N (C2/c), at 8 GPa
functional: HSE06+D3(BJ)
remark: without LO-TO splitting
maximum zone-center phonon frequency (no LO-TO splitting): 2576 cm-1
measured: N2 (Pa-3) at ambient pressure: highest zone-centre phonon 2328 cm⁻¹ (Raman)

AgCuIn2Se4 (#82)
functional: DFT-LDA
lowest zone-center optical phonon frequency (negative if imaginary): 41.49 cm-1

PtGe2 (#225)
functional: r2SCAN meta-GGA
remark: without LO-TO splitting
maximum zone-center phonon frequency (no LO-TO splitting): 168 cm-1

MgCu4P2 (#136)
functional: r2SCAN meta-GGA
lattice constant a: 7.116 Å
c-axis lattice parameter: 3.744 Å
calculated density: 5.963 g/cm³
mean nearest-neighbour distance: 2.344 Å
shortest center-to-vertex distance in the Mg coordination polyhedron: 2.740 Å
longest Mg bond length in the first coordination shell: 3.254 Å

RbCsIn2Se4 (P-6m2)
functional: DFT (PBEsol)
lowest zone-center optical phonon frequency (negative if imaginary): 31.54 cm-1

CsAg2CeCl6 (#146)
functional: PBE0
largest atomic spin magnetic moment: 0.981 μB

Ta2NbMoS8 (Pmm2)
functional: r2SCAN+rVV10
DOS within ~0.4 eV of EF: 0.513 states/eV per atom

NaBiHf2O6 (#146)
functional: DFT (PBEsol)
lowest zone-center optical phonon frequency (negative if imaginary): 105.0 cm-1